First-principles data

Task: estimate the EAM (force field) result for Ta2MoCo9 in R-3m (uniaxially strained by -1.6% along [0001]).
Answer: total energy per atom referenced to zero strain 2.547 meV per atom and tension-positive uniaxial stress -4.135 GPa

Q: What does optB88-vdW give for NiMn3Te4 in C2/m?
A: The density of states at the Fermi level is 0.441 states/eV per atom, the spin polarization near EF is 50.86 % and the largest local magnetic moment (spin contribution) is 3.856 μ_B.

Q: What does PET-OMAD-S (machine-learned potential) give for zirconium(III) nitride in Fm-3m (at the lattice parameters of TiN)?
A: The vL (polycrystal) is 10.26 km s⁻¹, the polycrystalline transverse sound velocity is 5.164 km s⁻¹ and the Debye temperature from elastic constants is 820.4 K.
In the lab, unstrained ZrN (B1, Fm-3m) shows a Debye temperature of 515 K (calorimetric, computed per mole of metal atoms only, low-temperature specific heat).

Task: estimate the vdW-DF-cx result for Pd2Co2GeSi3 in Pm.
Answer: density of states within about 0.2 eV of the Fermi energy 0.344 states/eV per atom

Task: estimate the DFT-PBEsol result for GeSi7 in R3m.
Answer: volume 20.3 Å³/atom

Q: What does GFN1-xTB (tight binding) give for TlIn3PAs3 in Amm2?
A: The volume is 28.3 Å³/atom.

Q: What does SevenNet-l3i5 (machine-learned potential) give for WIrCoNi in Pmmm?
A: The compression modulus is 275 GPa.

Task: estimate the DFT (LDA) result for rhombohedral perovskite barium metatitanate.
Answer: direction-averaged optical dielectric constant 6.271 and isotropically averaged refractive index n(λ → ∞) 2.504
As measured, BaTiO3 (phase not stated) has a refractive index of 2.4 (single crystal, at 589 nm, described as isotropic). As measured, BaTiO3 (tetragonal perovskite, P4mm) has an electronic permittivity of 5.3 (single crystal, ellipsometry).

Task: estimate the LAK result for Ti3V3Al2C4 in P-3m1 (remark: doubtful: it includes the strain energy of another functional's geometry).
Answer: formation energy from the elements -0.73 eV per atom

Task: estimate the DFT-PBEsol result for cubic strontium zirconium trioxide in Pm-3m.
Answer: volume 14.1 Å³/atom
Experimentally, SrZrO3 (Pnma) has a volume of 13.79 Å³/atom (diffraction).

Q: What does DFT-PBEsol give for VCoSi in F-43m (-3% equibiaxial strain in (001)) (remark: doubtful)?
A: The direction-averaged optical dielectric constant is 28.51 and the isotropically averaged refractive index n(λ → ∞) is 5.339.

Q: What does DFT-PBE give for Cd3CuO4 in C2/m?
A: The volume is 12.7 Å³/atom.

Q: What does MACE-MPA-0 (machine-learned potential) give for CGeSi14 in P-42m?
A: The formation energy from the elements is 0.10 eV per atom.

Q: What does DFT (r2SCAN) give for ZrZn3 in I4/mmm?
A: The volumetric mass density is 7.332 g/cm3, the average nearest-neighbor distance is 2.753 Å, the unit-cell edge length a is 4.165 Å, the unit-cell edge length c is 15.01 Å and the ⟨dNN⟩ (Zn site, 12-fold coordination) is 2.852 Å.

Task: estimate the AM05 result for dimagnesium silicide in Fm-3m.
Answer: GH 46.72 GPa, Hill Young's modulus EH 109.8 GPa, second-order elastic constant C11 119.2 GPa, second-order elastic constant C12 24.98 GPa, second-order elastic constant C44 46.47 GPa and Poisson's ratio (Hill) 0.175
Measurements on Mg2Si (Fm-3m) find a shear modulus of 47.6 GPa (Voigt average from measured stiffnesses), a Young's modulus of 117 GPa, a C11 of 121 GPa, a C12 of 22 GPa, a C44 of 46.4 GPa and a Poisson's ratio of 0.18.

Q: What does PET-OMAD-S+D3(BJ) (machine-learned potential) give for AsSbSeTe2 in P21/m?
A: The formation energy from the elements is -0.12 eV per atom.

Q: What does PET-OMAD-S (machine-learned potential) give for layered perovskite Sr2MoO4 in I4/mmm (pressure: 4 GPa)?
A: The volume is 13.4 Å³/atom.

Q: What does MACE-MPA-0 (machine-learned potential) give for TiTaSi4 in F222 (uniaxially strained by -2.4% along [100])?
A: The total energy per atom referenced to zero strain is 8.078 meV per atom and the tension-positive uniaxial stress is -7.562 GPa.

Task: estimate the DFT-PBE result for YGaN2 in P4/mmm.
Answer: GH 98.63 GPa, Hill Young's modulus EH 243.5 GPa, second-order elastic constant C11 303.4 GPa, second-order elastic constant C12 55.51 GPa, second-order elastic constant C13 97.09 GPa and second-order elastic constant C33 268.9 GPa

Task: estimate the optB88-vdW result for PbSiP2 in R3m.
Answer: volume 27.3 Å³/atom

Q: What does DFT (r2SCAN) give for manganese disilicide in Fm-3m?
A: The formation energy from the elements is -0.02 eV per atom.

Task: estimate the DFT (LDA) result for In2YAl3N6 in Cm.
Answer: formation energy from the elements -1.17 eV per atom

Q: What does rVV10 give for ReNa2Cl6 in R-3 (at the lattice parameters of ReAg2Cl6)?
A: The calculated bandgap is 0.90 eV.

Q: What does rev-vdW-DF2 give for SrSnBr4 in P4/nmm?
A: The formation energy from the elements is -1.58 eV per atom.

Q: What does GFN1-xTB (tight binding) give for B20 cobalt monosilicide (+0.5% equibiaxial strain in (001))?
A: The total energy per atom referenced to zero strain is 0.608 meV per atom and the avg. in-plane stress (+ = tension) is 1.676 GPa.

Task: estimate the PET-OMat-S (machine-learned potential) result for alpha-titanium aluminium carbide 312 (-1.5% equibiaxial strain in (0001)).
Answer: volume 12.5 Å³/atom

Task: estimate the DFT (LDA) result for MnFeGe in P63/mmc (-0.5% biaxial strain in the (0001) plane).
Answer: total magnetic moment per atom 0.84 μB/atom

Q: What does DFT-PBEsol give for HfVO4 in P-4m2?
A: The lowest optical phonon frequency at Γ (imaginary shown as negative) is -152.4 cm⁻¹.

Q: What does DFT-PBE give for HfZrNb2N4 in P2/m (-0.8% biaxial strain in the (001) plane)?
A: The density of states within about 0.2 eV of the Fermi energy is 0.342 states/eV per atom.

Task: estimate the PET-MAD-S 1.6 (machine-learned potential) result for CaMgBiF in P4/nmm.
Answer: second-order elastic constant C44 21.83 GPa, Poisson's ratio (Hill) 0.286, vL (polycrystal) 3.802 km s⁻¹, polycrystalline transverse sound velocity 2.082 km s⁻¹ and Debye temperature from elastic constants 245.4 K

Task: estimate the DFT (LDA) result for lithium niobate-type TiFeO3 (+0.75% equibiaxial strain in (0001)).
Answer: total magnetic moment per atom 0.80 μB/atom

Task: estimate the SCAN result for LaMnPO in P4/nmm (pressure: 4 GPa) (remark: doubtful).
Answer: electron effective mass 3.34 m_0